{"formula": "In2Ga4SeS5", "case": "neutral point defect V_S (site 1 of 5) in a sheet, 36-atom cell, from the pure elements", "xc": "PBE", "E_form [eV]": 3.0}
{"formula": "CsLiS", "sg": "#194", "case": "(11-20) surface, 6.4 Å film", "xc": "PBEsol", "electron affinity [eV]": 1.8}
{"formula": "zinc-blende SiGe", "xc": "PBEsol", "volume [Å3/atom]": 21}
{"formula": "HfZrSi2", "sg": "#26", "case": "(010) surface, 5.3 Å film", "xc": "PBE", "E_vac − E_F [eV]": 4.0}
{"formula": "rubidium nickel chloride", "sg": "#194", "case": "neutral point defect Ni_i, 30-atom cell, from the pure elements", "xc": "PBEsol", "remark": "doubtful: it includes the strain energy of another functional's geometry", "E_form [eV]": 2.1}
{"formula": "TiCoO3", "sg": "#148", "experiment": "ordered moment = 3.08 μB (for Co, at 1.5 K, by neutron diffraction, on a powder)", "xc": "PBE+U", "maximum atom-resolved spin moment [Bohr magnetons]": 2.621}
{"formula": "KCNS", "sg": "#57", "case": "(010) surface, 9.9 Å film", "xc": "r2SCAN", "electron affinity [eV]": 1.5}
{"formula": "InGaAlAs3", "sg": "#156", "xc": "HSE06@PBE", "calculated band gap E_g [eV]": 0.9}
{"formula": "Pb5Se4Te", "sg": "C2/m", "xc": "r2SCAN", "remark": "doubtful: it includes the strain energy of another functional's geometry", "heat of formation [eV/atom]": -0.6}
{"formula": "AgCuIn4", "sg": "#97", "case": "(100) surface, 13.5 Å film", "xc": "PBEsol", "E_vac − E_F [eV]": 4.1}
{"formula": "tungsten disulfide", "case": "neutral point defect S_W in a sheet, 36-atom cell", "xc": "PBEsol", "ionization potential (IP) [eV]": 5.3}
{"formula": "Sb2SSeTe", "sg": "R3m", "case": "sheet, 3 layers", "xc": "LDA", "remark": "doubtful", "ionization potential (IP) [eV]": 5.7}